Computed values

KCeSiS4 (P21/m) was studied in r2SCAN+rVV10, where its theoretical E$_{g}$ (direct) equals 0.84 eV. As measured, it has an optical gap of 2.68 eV (powder, diffuse reflectance).

β-K$_{2}$Hg$_{3}$Ge$_{2}$S$_{8}$ was studied in r2SCAN+SOC, where its relaxation-time-normalized electrical conductivity of the undoped crystal at 900 K equals 7.7e-05 ×10¹⁸ per Ω m s.

Within r2SCAN, Y$_{6}$In$_{3}$O$_{2}$ (I4/mmm, #139) is found to have an electrical resistivity along the a axis at room temperature of 53 uOhm cm and a ρ$_{c}$(300 K) of 560 uOhm cm.

weberite-type Nd$_{3}$NbO$_{7}$ (Pnma, #62) (at 600 K) was studied in r2SCAN, where its median mean free path of heat carriers equals 4.4 nm, its v$_{median}$ of heat-carrying phonons equals 2.5 km s⁻¹ and its thermal-conductivity-weighted median phonon lifetime equals 1.9 ps.

Electrons in Nb2NiSe2S4 (C2/m) was studied in r2SCAN+SOC (remark: The undoped crystal's own electrons and holes change the coefficient by 10 μV/K or more up to 10²¹ per cm³ at 300 K, up to 10²¹ at 600 K and up to 10²¹ at 900 K, and the second set's often at heavier doping and lower temperature too. Those values hang on the overlap, and on giving electrons and holes the same relaxation time. r2SCAN can close a real gap. HSE06 gives these bands no gap), where its peak thermoelectric power factor per relaxation time at room temperature equals 0.20 ×10¹⁰ W/(m K² s), its peak thermoelectric power factor per relaxation time at 600 K equals 1.4 ×10¹⁰ W/(m K² s) and its peak thermoelectric power factor per relaxation time at 900 K equals 2.4 ×10¹⁰ W/(m K² s).

N-type conduction in Cu$_{3}$VO$_{4}$ (I$\bar{4}$2m, #121) was studied in r2SCAN+SOC (remark: The undoped crystal's own electrons and holes change the coefficient by 10 μV/K or more up to 10¹⁹ per cm³ at 600 K and up to 10¹⁹ at 900 K, and the second set's often at heavier doping and lower temperature too. Those values hang on the gap, and on giving electrons and holes the same relaxation time. r2SCAN usually makes a gap too narrow. HSE06 gives these bands a gap of 1.79 eV), where its highest power factor normalised by the relaxation time at 900 K with a Seebeck coefficient of magnitude no less than 100 microvolts per K equals 15 ×10¹⁰ W/(m K² s).

Within r2SCAN, MgGaAlO$_{4}$ (P4$_{1}$22, #91) is found to have an ω$_{LO}$,max of 834 1/cm.

Mobile holes (h⁺) in Te$_{2}$Se (R3m, #160) was studied in HSE06+SOC, where its Seebeck coefficient at 900 K and a carrier concentration of 1e+18 cm⁻³ equals -5 μV/K, its Seebeck coefficient at 900 K and a carrier concentration of 1e+19 cm⁻³ equals 236 μV/K, its Seebeck coefficient at 900 K and a carrier concentration of 1e+20 cm⁻³ equals 362 μV/K and its Seebeck coefficient at 900 K and a carrier concentration of 1e+21 cm⁻³ equals 180 μV/K.

Within r2SCAN+U and HSE06, Ni$_{2}$V$_{2}$O$_{7}$ (P2$_{1}$/c, #14) is found to have an ω$_{LO}$,max of 1000 1/cm.

Ca$_{2}$(O$_{2}$)F$_{2}$ (C2/m, #12) was studied in r2SCAN, where its root-mean-square displacement of Ca along one axis at 0 K equals 0.046 Å, its root-mean-square displacement of O along one axis at 0 K equals 0.060 Å and its root-mean-square displacement of F along one axis at 0 K equals 0.061 Å.

Within r2SCAN+rVV10, GaAlTe2 (P-6m2) is found to have a volume of 31 A^3/atom.

Within r2SCAN, SrAl2S4 (Fddd) (at 300 K) is found to have a lattice thermal conductivity of 3.1 W/(m·K), a lattice contribution to thermal conductivity in the isotopically pure limit of 3.1 W/(m·K), a lattice thermal conductivity κ$_{L}$ for 100 nm grains of 2.0 W/(m·K), a lattice heat diffusivity of 2.0 mm²/s, a ρc_v of 1.52 MJ/(m³ K) and an anharmonic linewidth/frequency (heat-capacity-weighted, %) of 1.4.

NaSrAs (P-62m) was studied in r2SCAN and r2SCAN+rVV10 (remark: signs depend on the cell's orientation), where its purely electronic Pockels coefficient r11 equals -1.39 pm/V.

α-BeBr$_{2}$ was studied in r2SCAN, where its slope of the CB edge energy vs. temperature at room temperature in a fixed cell equals -0.12 meV/K, its zero-point renormalization of the conduction band minimum at fixed lattice parameters equals -98 meV and its conduction band edge shift at room temperature (fixed lattice) equals -108 meV.

Within r2SCAN, HfSiO$_{4}$ (I4$_{1}$/amd, #141) is found to have a rate of change of the top mode's frequency with pressure of 5.7 cm-1/GPa, a Gruneisen parameter of the highest phonon mode of 1.29, a minimum of −∂ln ω$_{i}$/∂ln V over modes with ω$_{i}$ ≥ 50 cm-1 of -5.4 and a bulk modulus of elasticity of 235 GPa.

Within r2SCAN+SOC, RuGa$_{2}$ (Fddd, #70) (remark: The undoped crystal's own electrons and holes change the coefficient by 10 μV/K or more up to 10¹⁹ per cm³ at 600 K and up to 10¹⁹ at 900 K, and the second set's often at heavier doping and lower temperature too. Those values hang on the gap, and on giving electrons and holes the same relaxation time. HSE06 gives these bands a gap of 0.59 eV) is found to have a Seebeck coefficient S$_{c}$ of the undoped material at room temperature of 251 μV/K, a Seebeck coefficient S$_{c}$ of the undoped material at 600 K of 126 μV/K and a Seebeck coefficient S$_{c}$ of the undoped material at 900 K of 105 μV/K.

BaAl$_{4}$Sb$_{2}$O$_{12}$ (I4/m, #87) was studied in r2SCAN, where its electron Fröhlich coupling constant equals 2.21, its electron polaron binding energy equals 148 meV, its electron effective mass including polaronic renormalisation equals 0.71 mₑ, its dimensionless Fröhlich hole–phonon coupling constant equals 4.90, its h⁺ polaron binding energy equals 343 meV and its hole polaron effective mass equals 8.5 mₑ.

Al$_{2}$SiSe (I$\bar{4}$2d, #122) was studied in r2SCAN, where its rms thermal displacement of Al atoms parallel to c at 298 K equals 0.101 Å, its Al RMS displacement ⊥ c at 298 K equals 0.102 Å, its rms thermal displacement of Si atoms parallel to c at 298 K equals 0.094 Å, its Si RMS displacement ⊥ c at 298 K equals 0.096 Å, its rms thermal displacement of Se atoms parallel to c at 298 K equals 0.091 Å and its Se RMS displacement ⊥ c at 298 K equals 0.090 Å.

Mobile holes (h⁺) in Cs$_{4}$KLiGa$_{2}$F$_{12}$ (R$\bar{3}$m, #166) was studied in r2SCAN+SOC (remark: The holes are so heavy that they may hop rather than move in bands, which the calculation assumes), where its Seebeck coefficient at 900 K and a carrier concentration of 1e+18 cm⁻³ equals 905 μV/K, its Seebeck coefficient at 900 K and a carrier concentration of 1e+19 cm⁻³ equals 707 μV/K, its Seebeck coefficient at 900 K and a carrier concentration of 1e+20 cm⁻³ equals 508 μV/K and its Seebeck coefficient at 900 K and a carrier concentration of 1e+21 cm⁻³ equals 310 μV/K.

FeSc(AsO$_{4}$)$_{2}$ (I$\bar{4}$m2, #119) was studied in r2SCAN+U, where its rms thermal displacement of O atoms parallel to c at 298 K equals 0.079 Å and its O RMS displacement ⊥ c at 298 K equals 0.095 Å.

Within r2SCAN, Nb5Si3 (I4/mcm) (at 300 K) (remark: metallic, and in good metals electrons carry most of the heat; the lattice part leaves out scattering by electrons, so may be too high) is found to have an electronic thermal conductivity κ$_{e}$ at room temperature estimated using the Wiedemann-Franz law of 29 W/(m·K), an a-axis lattice thermal conductivity of 13 W/(m·K), a lattice contribution to the b-axis thermal conductivity of 13 W/(m·K) and a lattice thermal conductivity along the c axis of 12 W/(m·K).

ZrB (R$\bar{3}$m, #166) was studied in r2SCAN, where its electrical resistivity at 300 K equals 17 uOhm cm. Experimentally, ZrB (fcc, Fm-3m) has a resistivity of 30 μΩ cm.

Within HSE06+SOC, holes in WMo3Se4S4 (P3m1) is found to have a Seebeck coefficient at 600 K and a carrier concentration of 1e+18 cm⁻³ of 602 μV/K, a Seebeck coefficient at 600 K and a carrier concentration of 1e+19 cm⁻³ of 406 μV/K, a Seebeck coefficient at 600 K and a carrier concentration of 1e+20 cm⁻³ of 217 μV/K and a Seebeck coefficient at 600 K and a carrier concentration of 1e+21 cm⁻³ of 75 μV/K.

CaCr$_{2}$O$_{7}$ (P2$_{1}$, #4) was studied in HSE06, where its high-frequency dielectric constant equals 2.80, its refr. index equals 1.67, its birefringence Δn equals 0.132, its below-gap reflectance equals 0.064 and its electronic polarisability equals 15.3 Å³ per formula unit.

L12 ZrIr3 (Pm-3m) was studied in PBEsol+SOC, where its T$_{c}$ assuming an effective Coulomb repulsion μ* of 0.10 equals 0.48 K and its T$_{c}$ assuming an effective Coulomb repulsion μ* of 0.16 equals 0.00 K.

Within HSE06+SOC, mobile holes (h⁺) in chalcopyrite AgAlSe$_{2}$ (I$\bar{4}$2d, #122) is found to have a Seebeck coefficient at 600 K and a carrier concentration of 1e+18 cm⁻³ of 702 μV/K, a Seebeck coefficient at 600 K and a carrier concentration of 1e+19 cm⁻³ of 504 μV/K, a Seebeck coefficient at 600 K and a carrier concentration of 1e+20 cm⁻³ of 314 μV/K and a Seebeck coefficient at 600 K and a carrier concentration of 1e+21 cm⁻³ of 152 μV/K.

Within r2SCAN, La$_{3}$Pd$_{3}$Ge (Imm2, #44) is found to have a T$_{c}$ assuming an effective Coulomb repulsion μ* of 0.10 of 0.85 K and a T$_{c}$ assuming an effective Coulomb repulsion μ* of 0.16 of 0.23 K.

O3-NaCoO$_{2}$ (R$\bar{3}$m, #166) was studied in r2SCAN+U, where its mean LO phonon frequency ω$_{LO}$ equals 70 meV.

Within r2SCAN+U, Ti$_{3}$O$_{5}$ (C2/m, #12) (at 600 K) is found to have a median phonon group velocity (heat-carrying modes, minimum-κ direction) of 2.8 km s⁻¹ and a median τ of heat-carrying phonons along the direction of lowest κ of 3.7 ps.

Within r2SCAN, CsAuSe$_{3}$ (C2/c, #15) is found to have a Fröhlich α for holes of 1.3 and a Fröhlich coupling constant α$_{e}$ of 1.0.

Within r2SCAN, Gd2S3-type Y$_{2}$O$_{3}$ (at 300 K) is found to have a cubic anharmonic force as a percentage of the harmonic force at classical thermal displacements of 12, a percentage contribution of four-phonon processes to the scattering of heat-carrying phonons of 20 and a coherence contribution to lattice thermal conductivity in percent of 16.

MnCr$_{2}$F$_{8}$ (I$\bar{4}$2m, #121) (at 300 K) was studied in r2SCAN+U, where its median phonon group velocity (heat-carrying modes, minimum-κ direction) equals 1.8 km s⁻¹ and its median τ of heat-carrying phonons along the direction of lowest κ equals 4.6 ps.